Al2Si4Se11 (space group P-1, #2)
functional: rev-vdW-DF2
remark: doubtful
CBM effective mass: 0.29 m_0

In2Al5As4Sb3 (space group R3m, #160), +1.5% uniaxial deformation along [0001]
functional: r2SCAN
lattice constant a: 4.232 Å
lattice constant c: 74.14 Å
crystal density: 4.459 g/cm3
average nearest-neighbor distance ⟨d_NN⟩: 2.554 Å
smallest first-neighbour distance of antimony: 2.635 Å
d_max from Sb to its first coordination shell: 2.836 Å

K2SF2Cl4 (space group I4/mmm, #139)
functional: r2SCAN
formation energy per atom: -1.50 eV per atom

CdHgO2 (space group P4/nmm)
functional: SevenNet-l3i5 (machine-learned potential)
mean atomic volume: 14.4 Å^3/atom
expt.: CdHgO2 (C2/m): volume = 15.04 Å³/atom (diffraction)